Simulation summary

compound, space group, case, experimental value, theory, remark, result
antimony telluride (Sb2Te3), R-3m, "sheet, 2 layers", "bulk Sb2Te3 (rhombohedral tetradymite-type, R-3m): band gap = 0.26 eV (4.2 K, tunnelling spectroscopy)", LDA (VWN), -, computed bandgap 0.41 eV
TiCoSi, P-62m, "germanium incorporated on the silicon sublattice (Ge_Si) (next to 3 Co and 6 Ti), 11.1% Ge", -, MS2, -, density of states within about 0.4 eV of the Fermi energy 0.615 states/eV per atom; spin polarization ratio near the Fermi energy 12.52 %; net μ_spin per cell 2.911 μ_B; maximum local spin moment 0.348 μ_B
ordered Mg0.5Zn0.5S0.75Se0.25, P3m1, -, -, GGA-PBEsol, -, cell length a 3.941 angstrom; lattice parameter c 12.87 angstrom
tungsten ditelluride (WTe2), -, "phosphorus incorporated on the tellurium sublattice (P_Te) in a sheet, 1 in 24", -, GGA-PBEsol, doubtful, vacuum work function 4.89 eV
SrMg2Sb2, P-3m1, "aluminum incorporated on the magnesium sublattice (Al_Mg), 1 in 12", -, PET-OMat-S (machine-learned potential), -, substitution energy 1.14 eV
BaSrHfTiO6, I-4, -, -, GGA-PBEsol, doubtful, directionally averaged hole effective mass (harmonic mean) 1.295 mₑ
ScS, Immm, -, ScS (Fm-3m): density = 3.59 g/cm³ (pycnometry), GGA-PBE, -, cell length a 3.691 angstrom; lattice constant b 3.695 angstrom; lattice parameter c 5.218 angstrom; density ρ 3.593 g cm⁻³; ⟨d_NN⟩ 2.609 angstrom; average distance from S to its 6 nearest neighbors 2.611 angstrom
mercuric sulfate (HgSO4), Pmn21, "sheet, 1 layer", "bulk HgSO4 (Pmn21): band gap = 4.13 eV (298 K, UV-Vis-NIR transmittance)", revPBE+D3(BJ), -, computed bandgap 2.29 eV
Hg2Zn3S4Se, R3m, "(11-20) surface, 5.9 Å film", -, GGA-PBE, -, electron affinity χ 3.75 eV
HfTi3, P4/mmm, "(110) surface, 8.5 Å film", -, DFT-LDA, doubtful: it includes the strain energy of another functional's geometry, specific surface energy 1.98 J/m^2
LaOBiTe2, P4/nmm, "(110) surface, 8.5 Å film", -, GGA-PBEsol, -, ionization potential (IP) 4.46 eV
ordered Ge0.8Sn0.1Si0.1, Cm, -, -, r²SCAN, -, computed bandgap 0.32 eV